According to SevenNet-l3i5 (machine-learned potential), Sr2IrGa (space group R3m) (remark: without LO-TO splitting) has a highest phonon wavenumber at q = 0 (without LO–TO splitting) of 227 cm-1.
According to GGA-PBEsol, YCuOS (space group P4/nmm) (remark: without LO-TO splitting) has a highest phonon wavenumber at q = 0 (without LO–TO splitting) of 550 cm-1.
At the GGA-PBEsol level, Pb5S2Se2Te (space group R3m) (remark: doubtful: the gap is so narrow that the bands may be inverted) shows a harmonic average of the effective mass of holes over crystal directions of 0.106 mₑ.
In the lab, unstrained BN (F-43m) shows a volume of 5.91 Å³/atom (diffraction). According to LDA, r-boron nitride (-2% [11-20] uniaxial strain) has a volume per atom of 8.5 Å3/atom.
At the MACE-MPA-0 (machine-learned potential) level, Cu3Au-type Pt3Ni (under +6.75% shear between [110] and [001]) shows a lowest q = 0 optical phonon frequency ν_opt (minus sign if imaginary) of 101.1 cm-1.
At the r²SCAN level, Zr2PdIn (space group P4/mmm) shows a bulk resistivity at room temperature of 29.2 μΩ cm.
According to LDA, tin selenide (SnSe) (space group I4/mmm) (pressurized to 2 GPa) (remark: without LO-TO splitting) has a highest phonon wavenumber at q = 0 (without LO–TO splitting) of 163 cm-1.
At the GGA-PBEsol level, LaScN2 (space group R3m) (keeping the YScN2 lattice) shows a mean density of states in a window of roughly ±0.4 eV centred on E_F of 0.216 states/eV per atom.
At the r²SCAN level, Ag2CdSiSe2Te2 (space group Fmm2) shows a theoretical min. direct gap of 0.550 eV.
According to r²SCAN, Ba2Cu3P (space group Pmm2) has a volume per atom of 24.0 Å3/atom.
At the WC level, BaSr3H6Br2 (space group Cm) (remark: doubtful: it includes the strain energy of another functional's geometry) shows a mixing enthalpy with respect to P-3m1 Ba2H3Br and P-3m1 Sr2H3Br of 6.342 meV/atom.
According to LDA, ordered Sc0.25Al0.75N (space group P3m1) (+1% biaxial strain parallel to (0001)) has an E(ε) − E(0) of 2.293 meV/atom and an average in-plane normal stress (+ tensile, − compressive) of 3.338 GPa.
At the HSE level, CaFeCoSi2 (space group I-4m2) shows a volume per atom of 14.9 Å3/atom.
According to PET-OMat-S (machine-learned potential), Zn3S2Te (space group I-4m2) (+1.2% biaxial strain parallel to (001)) has a volume per atom of 23.3 Å3/atom.
At the PET-MAD-S 1.6 (machine-learned potential) level, CsLiHgTe2 (space group I-4m2) shows a bulk modulus B_0 of 19 GPa.
According to GGA-PBEsol, CsBiSeTe (space group R3m) (remark: without LO-TO splitting) has a highest phonon wavenumber at q = 0 (without LO–TO splitting) of 141 cm-1.